{"formula": "Na2C2O4", "sg": "P21/c", "xc": "HSE06 hybrid DFT", "high-frequency dielectric constant ε_∞": 2.23, "refraction index": 1.49, "birefringence magnitude": 0.170, "electronic zero-frequency reflectivity R(0)": 0.039, "electronic polarizability α_e [Å³ per formula unit]": 6.47, "experimental value": "refractive index 1.592 (at 589 nm, greatest principal value)"}